{"compound": "Sc4O3 (scandium oxide)", "space_group": "I4/mmm", "system": "fixed Y4O3 cell", "method": "r2SCAN", "density of electronic states g(E) within roughly 0.2 eV on either side of the Fermi level [states/eV per atom]": 0.793}
{"compound": "PtS2 (platinum sulfide)", "space_group": "Pnnm", "expt.": "PtS2 (P-3m1): volume 18.26 Å³/atom (diffraction)", "method": "r2SCAN", "mean atomic volume [A^3/atom]": 18}